DFT results

1. (H3O)Cl (R3m): the Bethe-Salpeter equation for an X-ray absorption spectrum (on r2SCAN's bands) cross-section at the first peak of the O K edge by the Bethe-Salpeter equation 6.909 Mb
2. Bi1 Hg1 Sb1 Sn1 (P-3m1): r²SCAN volume 35.1 Å³ per atom
3. F6 Li2 Ni1 (P312), temperature: 300: Boltzmann equation in PET-MAD (on a structure that the potential relaxed and DFT didn't) mean lattice thermal conductivity at 300 K by the Boltzmann equation in a learned potential 2.60 W/(m K), lattice thermal conductivity in its best direction at 300 K by the Boltzmann equation in a learned potential 2.90 W/(m K), lattice thermal conductivity in its worst direction at 300 K by the Boltzmann equation in a learned potential 1.90 W/(m K), ratio of the best direction's lattice thermal conductivity to the worst's at 300 K by the Boltzmann equation in a learned potential 1.48, mean lattice thermal conductivity with one isotope of each element at 300 K by the Boltzmann equation in a learned potential 2.60 W/(m K), mean width of the phonons, as a share of their frequency, at 300 K by the Boltzmann equation in a learned potential 6.2 %
4. Cu2 Mg1 Sn1 (Fm-3m): GGA-PBE formation energy -0.03 eV per atom
5. Rh7 Zr13 (P3m1): r2SCAN, from the Fermi surface mean plasma frequency 1.39 eV
6. Rh1 Ru1 Tc6 (P-6m2): GGA-PBEsol logarithmic mean energy of the phonons that couple 21.1 meV, London penetration depth without defects 40 nm, coherence length without defects 74 nm, spread of the superconducting gap over the Fermi surface 56 %, product of λ and the phonons' mean square energy 333 meV²
7. CoGaO3 (R3c): the Bethe-Salpeter equation (on r2SCAN's bands) binding energy of the lowest singlet exciton by the Bethe-Salpeter equation 0.708 eV, height of the first bright exciton above the lowest singlet 232 meV, separation of the lowest singlet from the first that isn't dark 0.000 meV, total oscillator strength of the first bright exciton 0.23 per nm³, best-polarised oscillator strength of the first bright exciton 0.3 per nm³, height of the lowest singlet exciton above the lowest triplet 566.3 meV
8. Cu1 Li1 O1 (I4/mmm): HSE volume 11.4 Å³ per atom; vs experiment: volume 11.50 Å³/atom (diffraction)
9. beta-Ag2HgI4, wavelength: 1550: crystal optics for second-harmonic generation (r2SCAN's bands, shifted to HSE06's gap) birefringence at 1550 nm 0.012, shortest phase-matched harmonic 1797 nm
10. Ag1 Li3 Se2 (Ibam): a calculation of effective masses (r2SCAN on HSE06's structure, without spin-orbit coupling) hole mass in the lightest direction 0.53 mₑ, hole mass in the heaviest direction 0.93 mₑ, holes' distance to the next band at their edge 0.24 eV, electrons' least distance to the next band, among the states near their edge 0.04 eV, holes' least distance to the next band, among the states near their edge 0.18 eV
11. Ba1 N4 Na2 Ti2 (I41/acd), gap: HSE06: the Bethe-Salpeter equation (on r2SCAN's bands) binding energy of the lowest singlet exciton by the Bethe-Salpeter equation 0.560 eV, separation of the lowest singlet from the first that isn't dark 144 meV, height of the lowest singlet exciton above the lowest triplet 41.1 meV
12. Al1 C1 Cl2 N1 S1 (Pm): r2SCAN+rVV10 formation energy -0.83 eV per atom